tetragonal monostrontium ruthenate (space group I4/mcm), -1% (110) biaxial strain; TASK; magnetic moment 0.4 μB/atom [experiment: unstrained SrRuO3 (orthorhombic perovskite, Pnma): saturation moment per atom 0.32 μB (single crystal, magnetization)]
tetragonal Nb$_{3}$W$_{2}$Al (space group P4/mmm); r²SCAN; calculated band gap 0.0 eV
tetragonal strontium trisulfide (space group P-42$_{1}$m); GW (G0W0@HSE06); calculated band gap 3.4 eV
Rb2SeCl4IBr (space group I4mm), -1.2% biaxial strain in the (110) plane; r²SCAN; lattice constant a 7.482 Å; lattice constant c 10.14 Å; density 3.501 g/cm³; mean distance to the nearest neighbour 2.750 Å; shortest distance from Se to its first shell of neighbours 2.418 Å; longest distance from Se to its first shell of neighbours 2.755 Å
tetragonal CaMgS$_{2}$ (space group P4/mmm); PET-MAD-S 1.6 (machine-learned potential); volume 21 Å³/atom
ZnPb3S2Se2 (space group Pmm2); SCAN; calculated smallest direct gap 0.440 eV
Ge3Sn (space group R3m); HSE06 (remark: doubtful: it includes the strain energy of another functional's geometry); formation energy 0.1 eV/atom
rhombohedral FrRb$_{2}$Ag$_{3}$As$_{2}$ (space group R-3m); GGA-PBEsol (remark: without LO-TO splitting); highest zone-center phonon 236 cm-1
monoclinic HfNbMo$_{2}$N$_{4}$ (space group P2/m); GGA-PBEsol; resistivity at 300 K 29 μΩ cm
tetragonal CdZnGeSe$_{4}$ (space group I-4), ε_[100] = -2.4%, uniaxial; r²SCAN (remark: without LO-TO splitting); highest zone-center phonon 282 cm-1
orthorhombic Na$_{3}$HF$_{2}$ (space group Immm), uniaxial strain ∥ [001]: +1.6%, transverse dimensions constant; G0W0+BSE; binding energy of the lowest direct exciton 1.927 eV; energy of the lowest bright exciton 7.307 eV; refractive index at 589 nm with excitons 1.468
CaAg5 (space group F-43m); TPSS; density of states within about 0.4 eV of the Fermi level 0.407 states/eV per atom
monoclinic ordered Ga$_{0.5}$Al$_{0.5}$Sb (space group P2$_{1}$/m); r²SCAN; formation energy -0.1 eV/atom
trigonal TiGe$_{2}$O$_{6}$ (space group P-31m); r²SCAN+D3(BJ); formation energy -2.3 eV/atom
trigonal ordered YAl$_{0.5}$Ga$_{0.5}$WO$_{6}$ (space group P-3); PET-OMAD-S (machine-learned potential); elastic constant C44 64.28 GPa; Poisson's ratio (Hill average) 0.221; longitudinal speed of sound in a polycrystal 5.269 km/s; transverse speed of sound in a polycrystal 3.152 km/s; elastic Debye temperature 464.3 K
Co2AlSi2 (space group P-3m1), +0.75% biaxial strain in the (10-10) plane; r²SCAN; lattice constant c 4.618 Å; density 5.489 g/cm³; mean distance to the nearest neighbour 2.281 Å; shortest distance from Si to its first shell of neighbours 2.261 Å; longest distance from Si to its first shell of neighbours 2.773 Å; strain normal to the (10-10) plane -0.441 %
NiCuIn4 (space group P4/mmm); OFR2; density of states within about 0.2 eV of the Fermi level 0.353 states/eV per atom
trigonal BaMoSbO$_{6}$ (space group P312); rMS-RPBEl; formation energy -1.9 eV/atom
orthorhombic ordered Cd$_{0.25}$Zn$_{0.75}$Te$_{0.5}$Se$_{0.5}$ (space group Amm2); GGA-PBEsol; hole mass (harmonic mean over directions) 0.180 m_e; shear modulus (Hill average) 21.95 GPa; Young's modulus (Hill average) 57.88 GPa; highest zone-centre vibration of the computed cell 192.7 cm⁻¹; Poisson's ratio (Hill average) 0.319; longitudinal speed of sound in a polycrystal 3.818 km/s
monoclinic HfMo$_{2}$PtS$_{8}$ (space group C2/m); r²SCAN (remark: without LO-TO splitting); highest zone-center phonon 351 cm-1
Rb2Ga2Br5Cl (space group P1); r²SCAN+D3(BJ)-ATM (remark: doubtful: it includes the strain energy of another functional's geometry); energy of mixing from RbGaCl3 and RbGaBr3 in the C2/m structure 0.330 meV/atom
trigonal LiAgAt$_{2}$ (space group P3m1); AM05; calculated band gap 1.3 eV
Al4N3P (space group P3m1), at 12 GPa; HSE06; lowest optical phonon at the zone centre (negative if imaginary) 96.93 cm⁻¹
orthorhombic Ta$_{7}$Cr (space group Cmmm); LDA; volume 17 Å³/atom